First-principles data

formula	space group	functional	atomic volume [Å3/atom]	lab value
CaMg3Pd	Pnma	r2SCAN	23.6	-
BaCaMg2In4	R-3m	r2SCAN	29.5	-
Cs3MnI5	I4/mcm	r2SCAN+U+rVV10	46.3	-
monoclinic TcTlH₂Cl₈	C2/m	r2SCAN+rVV10	23.4	-
monoclinic PuU₂Ca₃N₆	C2/m	r2SCAN	15.2	-
tetragonal GaMg₃Y₄	P4/mmm	r2SCAN	26.3	-
tetragonal AuCuV	P4/nmm	r2SCAN	14.3	-
monoclinic BiY₆Sb₂Te₃	C2/m	r2SCAN+rVV10	29.6	-
monoclinic HgSrK₂F₈	P2/m	r2SCAN	16.5	-
tetragonal AuRh₂Nb₃	P4/mmm	r2SCAN	16.2	-
rhombohedral MgCa₄Te₅	R3̄m	r2SCAN+rVV10	30.8	-
AgZn4Al7	P-3m1	r2SCAN	15.6	-
monoclinic Ni₂P₃O₁₀	P2₁/m	r2SCAN+U	11.3	-
orthorhombic La₄GeBiN	Cmcm	r2SCAN+rVV10	29.0	-
Na2ScPuS4	P2/m	r2SCAN	22.0	-
orthorhombic In₉Fe₄Y₁₁	Cmmm	r2SCAN	24.2	-
DyLuCu2O2Se2	P4mm	r2SCAN	16.0	-
Sm2FeN3	Immm	r2SCAN	13.5	-
orthorhombic In₅Y₆Li	Cmmm	r2SCAN	26.3	-
orthorhombic NpPaRbO₆	Imma	r2SCAN	19.5	-
MnCoNi2	I4/mmm	r2SCAN	11.4	-
orthorhombic MoLaB₄	Pbam	r2SCAN	11.6	-
hexagonal RbFr₂As	P6₃/mmc	r2SCAN+rVV10	47.1	-
orthorhombic Os₃ScB₄	Cmcm	r2SCAN	10.7	volume = 10.68 Å³/atom (diffraction)